Simulation summary

TaWC$_2$ (P$\bar{6}$m2) was studied in GGA-PBE, where its mean atomic volume equals 12.7 Å³ per atom.
Be$_2$Ru (P6$_3$/mmc) was studied in PET-OMat-S (machine-learned potential), where its mean atomic volume equals 9.6 Å³ per atom.
Within GGA-PBEsol, anti-CdCl2-type caesium oxide (at 6 GPa) is found to have a mean atomic volume of 25.5 Å³ per atom. Experimentally, Cs2O (R-3m) at ambient pressure has a volume of 33.10 Å³/atom (diffraction).
Within MACE-MPA-0 (machine-learned potential), 3C-silicon carbide (F$\bar{4}$3m) (+1% uniaxial strain along [001]) is found to have a mean atomic volume of 10.6 Å³ per atom. Experiment gives unstrained SiC (F-43m) a volume of 10.35 Å³/atom (diffraction).
Within SevenNet-l3i5 (machine-learned potential), Sr$_2$HfZrO$_6$ (P4/mcc) (-0.75% biaxial strain in the (001) plane) is found to have a mean atomic volume of 14.0 Å³ per atom.
CaC2-type barium peroxide was studied in r²SCAN, where its mean atomic volume equals 16.6 Å³ per atom. When BaO2 (I4/mmm) is measured, the volume is 16.52 Å³/atom (diffraction).
Within GGA-PBE, RuCoNi2Si8 (P2/m) (-2.4% biaxial strain in the (001) plane) is found to have a mean atomic volume of 13.3 Å³ per atom.
CaHgOS (P63mc) (+1.6% biaxial strain in the (0001) plane) was studied in GGA-PBEsol, where its mean atomic volume equals 19.7 Å³ per atom.
RuNiAl$_2$ (Cmmm) (P4/mmm order with 67% unlike pairs) was studied in TPSS, where its mean atomic volume equals 12.6 Å³ per atom.
Within PET-MAD-S 1.6 (machine-learned potential), Ge$_5$Si$_3$ (Pmm2) is found to have a mean atomic volume of 21.8 Å³ per atom.
YHf$_2$Zr (P$\bar{6}$m2) (at 1 GPa) was studied in LAK, where its mean atomic volume equals 25.7 Å³ per atom.
Within GGA-PBE, B$_{13}$C$_2$ (R$\bar{3}$m) (+0.75% biaxial strain in the (10-10) plane) is found to have a mean atomic volume of 7.5 Å³ per atom.